Computed values

DFT-HSE06 gives Fe-langasite Sr3Fe3NbSi2O14 a clamped-ion dielectric permittivity ε(∞) of 3.57, a refractive index of 1.89, a n_max − n_min of 0.098, a reflectance in the transparent region below the gap of 0.095 and an αe of 34.0 Å³ per formula unit.
DFT-r2SCAN predicts that Ba2Bi2O5 (space group No. 14) (T = 300 K) has a lattice thermal conductivity (κl) along [100] of 1.4 W/(m K), a b-direction phonon thermal conductivity kph of 1.3 W/(m K) and a c-axis phonon thermal conductivity kph of 1.4 W/(m K).
DFT-r2SCAN gives PrAlH6 (space group No. 166) a first-neighbor distance r(Al–H) of 1.72 Å and a first-neighbor distance r(Pr–H) of 2.41 Å.
HSE06 + spin-orbit coupling gives electrons in Li2Sb (space group P-62c) a 300 K Seebeck coefficient when doped to 1e+18 carriers per cubic centimeter of 8 μV/K, a 300 K Seebeck coefficient when doped to 1e+19 carriers per cubic centimeter of 8 μV/K, a 300 K Seebeck coefficient when doped to 1e+20 carriers per cubic centimeter of 11 μV/K and a 300 K Seebeck coefficient when doped to 1e+21 carriers per cubic centimeter of 19 μV/K.
HSE06 + spin-orbit coupling gives holes in GeS (space group No. 129) a peak thermoelectric power factor per relaxation time at room temperature of 28 ×10¹⁰ W/(m K² s), a peak thermoelectric power factor per relaxation time at 600 K of 79 ×10¹⁰ W/(m K² s) and a peak thermoelectric power factor per relaxation time at 900 K of 130 ×10¹⁰ W/(m K² s).
DFT-r2SCAN predicts that Ta9VO25 (space group I-4) has a root-mean-square displacement of Ta along one axis at 0 K of 0.027 Å, a root-mean-square displacement of V along one axis at 0 K of 0.037 Å and a root-mean-square displacement of O along one axis at 0 K of 0.059 Å.
r²SCAN+rVV10 predicts that Ba4SnTe5 (space group No. 79) has an average volume per atom of 41.5 Å³/atom.
r²SCAN + spin-orbit coupling predicts that CB electrons in LuGaO3 (space group No. 194) has a 600 K Seebeck coefficient when doped to 1e+18 carriers per cubic centimeter of -445 μV/K, a 600 K Seebeck coefficient when doped to 1e+19 carriers per cubic centimeter of -252 μV/K and a 600 K Seebeck coefficient when doped to 1e+20 carriers per cubic centimeter of -97 μV/K.
DFT-r2SCAN predicts that zircon ThGeO4 has an average volume per atom of 14.4 Å³/atom. When it is measured, the volume is 14.24 Å³/atom (diffraction).
DFT-r2SCAN predicts that chalcopyrite CuGaS2 (space group No. 122) has an ordinary refractive index of 2.728 and a refractive index for light polarized along the c axis of 2.719. Experimentally, it has a refractive index of 2.5051 (at 2000 nm, in the basal plane) and a refractive index of 2.487 (single crystal, along c, long-wavelength electronic limit n_inf, extrapolated).
r²SCAN + spin-orbit coupling predicts that holes in KAl(BH4)4 (space group No. 70) has a 300 K Seebeck coefficient when doped to 1e+18 carriers per cubic centimeter of 706 μV/K, a 300 K Seebeck coefficient when doped to 1e+19 carriers per cubic centimeter of 508 μV/K, a 300 K Seebeck coefficient when doped to 1e+20 carriers per cubic centimeter of 310 μV/K and a 300 K Seebeck coefficient when doped to 1e+21 carriers per cubic centimeter of 123 μV/K.
r²SCAN+rVV10 and r²SCAN predicts that Te2SeO7 (space group No. 31) has a highest longitudinal piezoelectric constant e of 0.71 C/m2, a max. longitudinal piezo coefficient d of 10.3 pC/N, a maximum piezoelectric strain constant in shear of 13.1 pC/N, a magnitude of the hydrostatic piezoelectric strain constant of 18.7 pC/N, a maximum longitudinal g coefficient of 71.9 mV m/N and a highest thickness coupling coefficient k_t² of 6.3 %.
HSE06 + spin-orbit coupling predicts that holes in HfZrGe2O8 (space group No. 119) has a 300 K Seebeck coefficient when doped to 1e+18 carriers per cubic centimeter of 730 μV/K, a 300 K Seebeck coefficient when doped to 1e+19 carriers per cubic centimeter of 532 μV/K, a 300 K Seebeck coefficient when doped to 1e+20 carriers per cubic centimeter of 337 μV/K and a 300 K Seebeck coefficient when doped to 1e+21 carriers per cubic centimeter of 157 μV/K.
HSE06 + spin-orbit coupling gives holes in FeRuP4 (space group No. 10) a 300 K Seebeck coefficient when doped to 1e+18 carriers per cubic centimeter of 477 μV/K, a 300 K Seebeck coefficient when doped to 1e+19 carriers per cubic centimeter of 287 μV/K, a 300 K Seebeck coefficient when doped to 1e+20 carriers per cubic centimeter of 134 μV/K and a 300 K Seebeck coefficient when doped to 1e+21 carriers per cubic centimeter of 55 μV/K.
DFT-r2SCAN predicts that Cu2Ga2SeS3 (space group No. 5) has an axial strain εa (%) at a volume strain of 1% of 0.32, an axial strain εb (%) at a volume strain of 1% of 0.34 and a linear strain along c (%) per 1% increase in volume of 0.34.
DFT-r2SCAN gives CaNi2P2 (space group I4/mmm) a phonon energy at 50% accumulation of the 77 K electrical resistivity of 16 meV.